Computed values

[MACE-MPA-0 (machine-learned potential)] MnFeCoNi2 (Pc), (2,2) superlattice: mean atomic volume = 11.4 Å^3/atom
[Stillinger-Weber (force field)] Cd2STe (P-4m2): mean atomic volume = 29.1 Å^3/atom
[GGA-PBE] AlGaNP (Pm), (1,1) superlattice: mean atomic volume = 15.7 Å^3/atom
[r²SCAN] antimony (P6/mmm): mean atomic volume = 28.7 Å^3/atom; vs experiment: Sb (R-3m): volume 29.96 Å³/atom (4 K, diffraction)
[GGA-PBE] TiNbSiGe (Pmm2): mean atomic volume = 16.0 Å^3/atom
[PET-OMAD-S (machine-learned potential)] Nb2PSbS2 (Cm): mean atomic volume = 18.6 Å^3/atom
[GGA-PBEsol] TiWSeS (P3m1): mean atomic volume = 15.1 Å^3/atom
[GGA-PBE] YAl2SiGe (P3m1), (1,1) superlattice: mean atomic volume = 20.6 Å^3/atom
[revPBE+D3(BJ)] ordered Ga0.5Al0.5Sb (P3m1): mean atomic volume = 28.4 Å^3/atom
[MACE-MPA-0 (machine-learned potential)] Al2LaSbO6 (P4/mmm), (1,1) superlattice: mean atomic volume = 10.9 Å^3/atom
[SevenNet-0 (machine-learned potential)] Mn2NiCuSb2 (P-4m2): mean atomic volume = 18.2 Å^3/atom
[PET-MAD-S 1.6+D3(BJ) (machine-learned potential)] ordered InP0.5As0.5 (P-4m2): mean atomic volume = 26.6 Å^3/atom
[SevenNet-l3i5 (machine-learned potential)] rock-salt zirconium nitride (Fm-3m): mean atomic volume = 12.3 Å^3/atom; vs experiment: volume 11.99 Å³/atom (diffraction)
[PET-OMat-S (machine-learned potential)] CaMg2Sb2 (P-3m1): mean atomic volume = 28.9 Å^3/atom; vs experiment: volume 28.51 Å³/atom (diffraction)
[GGA-PBEsol] LaThAg4 (P6/mmm), (2,2) superlattice: mean atomic volume = 22.8 Å^3/atom
[PBE+D3(BJ)] Mo2TeSSe2 (R3m), 1 + 1 superlattice: mean atomic volume = 20.1 Å^3/atom
[PET-OMat-S (machine-learned potential)] Ni3Sn2Sb2 (Cm): mean atomic volume = 18.5 Å^3/atom
[GGA-PBEsol] Ti2NbVCr2N6 (P-3m1), (2,2) superlattice: mean atomic volume = 9.1 Å^3/atom
[SevenNet-l3i5 (machine-learned potential)] ordered Zr0.5Hf0.5O2 (Cmmm): mean atomic volume = 13.0 Å^3/atom
[MACE-MPA-0 (machine-learned potential)] cesium hexabromotungstate(IV) (Fm-3m): mean atomic volume = 37.8 Å^3/atom; vs experiment: volume 34.34 Å³/atom (diffraction)
[GGA-PBEsol] Mn3Fe3Ge2 (P-6m2): mean atomic volume = 11.4 Å^3/atom
[GGA-PBEsol] ScAlB2N4 (P3m1), (2,2) superlattice: mean atomic volume = 9.0 Å^3/atom
[GGA-PBE] Rb2Au6P2IBr (P3m1), (1,1) superlattice: mean atomic volume = 34.0 Å^3/atom
[r²SCAN] CoNiSi4 (P4/nmm), (2,2) superlattice: mean atomic volume = 12.7 Å^3/atom
[PET-OMat-S (machine-learned potential)] EuSrAgAuAs2 (P3m1), (1,1) superlattice: mean atomic volume = 24.8 Å^3/atom
[GGA-PBE] V (Im-3m): mean atomic volume = 13.5 Å^3/atom; vs experiment: volume 13.85 Å³/atom (diffraction)
[PBE+D3(BJ)] SnTeSe (C2/m): mean atomic volume = 27.5 Å^3/atom
[r²SCAN] Cs2SnBr3Cl3 (R3m), (1,1) superlattice: mean atomic volume = 34.5 Å^3/atom
[r²SCAN] Y2Au2SnGe (P3m1), (1,1) superlattice: mean atomic volume = 22.2 Å^3/atom
[PBE+D3] GaAlAsP (R3m), (2,2) superlattice: mean atomic volume = 21.9 Å^3/atom
[GGA-PBEsol] Mn3Fe3SnGe (P3m1), 2 + 2 superlattice: mean atomic volume = 12.3 Å^3/atom
[GGA-PBEsol] InAlAsSb (Pmm2): mean atomic volume = 28.3 Å^3/atom